BLYP+D3(BJ) gives Na3Li3Sb2 [P-6m2] an average volume per atom of 22.0 Å³/atom. PET-OMat-S (machine-learned potential) predicts that PbMgSe2 [P4/mmm] has an average volume per atom of 26.2 Å³/atom. rVV10 gives ZrIn [P4/nmm] an average volume per atom of 23.8 Å³/atom. PBE predicts that magnesium germanium nitride [R-3m] (uniaxial [0001] strain of +1.6%) has an average volume per atom of 9.9 Å³/atom. PET-MAD-S 1.6+D3(BJ) (machine-learned potential) gives cubic barium fluoride an average volume per atom of 19.6 Å³/atom. In the lab, it shows a volume of 19.86 Å³/atom (diffraction). PBE+D4 predicts that AlBN2 [P3m1] has an average volume per atom of 8.2 Å³/atom. PET-MAD-S 1.6 (machine-learned potential) gives ordered Mg0.5Cd0.5S [P-4m2] an average volume per atom of 24.0 Å³/atom. r2SCAN gives A15 InNb3 an average volume per atom of 18.7 Å³/atom. As measured, InNb3 (Pm-3n) has a volume of 18.64 Å³/atom (diffraction). non-SCC DFTB (tight binding) predicts that beta-cristobalite silicon dioxide [I-42d] (ε_biax = -1.5% in the (110) plane) has an average volume per atom of 13.7 Å³/atom. Experiment gives unstrained SiO2 (P3221) a volume of 12.56 Å³/atom (298 K, diffraction). PET-OMAD-S (machine-learned potential) gives sodium [P63/mmc] an average volume per atom of 36.4 Å³/atom. Measurements on it find a volume of 37.81 Å³/atom (5 K, diffraction). r2SCAN gives AlRuTaTi [P4mm] an average volume per atom of 15.9 Å³/atom. PET-OMAD-S (machine-learned potential) predicts that magnesia (uniaxial [001] strain of +0.8%) has an average volume per atom of 9.4 Å³/atom. In experiments on unstrained MgO (Fm-3m), the volume is 9.31 Å³/atom (296 K, diffraction). LDA predicts that Mo2WNb [Fm-3m] has an average volume per atom of 15.5 Å³/atom. PET-OMAD-S (machine-learned potential) gives Hg4SeS3 [P-43m] an average volume per atom of 26.2 Å³/atom. rigid-ion Morse (force field) gives ordered Mg0.5Zn0.5O [Cm] an average volume per atom of 11.8 Å³/atom. PET-OMat-S (machine-learned potential) gives half-Heusler NiScSb (at a pressure of 5 GPa) an average volume per atom of 18.2 Å³/atom. PBEsol predicts that AlB2-type scandium diboride has an average volume per atom of 9.8 Å³/atom. Experimentally, it has a volume of 10.08 Å³/atom (diffraction). PBEsol predicts that ZrHfO4 [I41/a] has an average volume per atom of 10.9 Å³/atom. SCAN predicts that tantalum metal [Im-3m] has an average volume per atom of 17.6 Å³/atom. Experimentally, it has a volume of 18.01 Å³/atom (diffraction). MACE-MPA-0 (machine-learned potential) gives dicopper oxide [Pn-3m] an average volume per atom of 13.2 Å³/atom. In experiments on Cu2O (Pn-3m), the volume is 12.97 Å³/atom (diffraction). spline MEAM (force field) gives molybdenum (uniaxial [111] strain of +3%) an average volume per atom of 16.0 Å³/atom. When unstrained Mo (Im-3m) is measured, the volume is 15.57 Å³/atom (diffraction). PBEsol gives CaCdC2O6 [R-3] an average volume per atom of 11.8 Å³/atom. r2SCAN gives WCSi [I4mm] an average volume per atom of 12.6 Å³/atom. PET-OMAD-S (machine-learned potential) gives Al3AsSb2 [P3m1] (uniaxial [0001] strain of -3%) an average volume per atom of 26.5 Å³/atom.